First-principles data

| formula | space group | case | theory | calculated smallest direct gap [eV] | measured |
|---|---|---|---|---|---|
| trigonal Cd3STe2 | No. 156 | - | HSE06@PBE | 0.868 | - |
| trigonal Mg4S2SeTe | No. 156 | - | BLYP | 1.569 | - |
| rhombohedral GaAlO3 | No. 161 | +1% (0001) biaxial strain | r2SCAN meta-GGA | 4.860 | GaAlO3 (alloy, R-3c): band gap = 6.45 eV (film, XPS energy-loss onset) |
| rhombohedral MgZnGeSiO6 | No. 146 | - | PBE0@PBE | 6.044 | - |
| beta-tellurium trioxide | - | - | HSE06+D3(BJ) | 2.798 | - |
| Ca6PSbCl6 | P4/mmm | - | HSE06@PBE | 2.818 | - |
| orthorhombic ScAlTa2O8 | No. 44 | - | DFT (PBE) | 2.729 | - |
| zinc-blende GaP | F-43m | - | HSEsol | 2.812 | smallest direct gap = 2.77 eV (E0 transition) |
| wurtzite magnesium oxide | - | +3% (11-20) biaxial strain | GW (G0W0@PBE) | 5.551 | unstrained MgO (Fm-3m): band gap = 7.8 eV (direct) |
| rhombohedral Zn2Ga3AlO8 | No. 166 | -0.75% (0001) biaxial strain | HSE06@PBE | 4.832 | - |
| tetragonal silica | No. 141 | at a pressure of 1.5 GPa | DFT-LDA | 6.544 | SiO2 (P42/mnm) at ambient pressure: optical gap = 8.75 eV (single crystal, 290 K, optical absorption threshold) |
| hexagonal KCaCO3F | No. 187 | +1% (0001) biaxial strain | DFT (PBEsol) | 4.340 | - |
| LaLuO3 | P3m1 | - | HSE03 | 5.679 | LaLuO3 (perovskite, Pnma): optical gap = 5.6 eV |
| orthorhombic ordered Ti0.5Zr0.5O2 | No. 65 | in the TiGeO4 lattice | r2SCAN meta-GGA | 3.164 | unstrained Ti0.5Zr0.5O2 (alloy, Pbcn): band gap = 3.65 eV (diffuse reflectance at room temperature) |
| orthorhombic LaScAl2O6 | No. 44 | uniaxial [001] strain of +1.5% | WC | 3.595 | - |
| trigonal ordered In0.5Ga0.5N | No. 156 | - | HSE06@PBE | 1.162 | In0.5Ga0.5N (alloy, wurtzite, P63mc): band gap = 1.75 eV (film, 295 K, optical absorption) |